- In3HgBa in I4mm: r²SCAN calculated energy band gap 0.00 eV
- TaP in I41md: r²SCAN bulk elastic modulus 215 GPa [experiment: bulk modulus 225 GPa (synchrotron XRD in a diamond anvil cell)]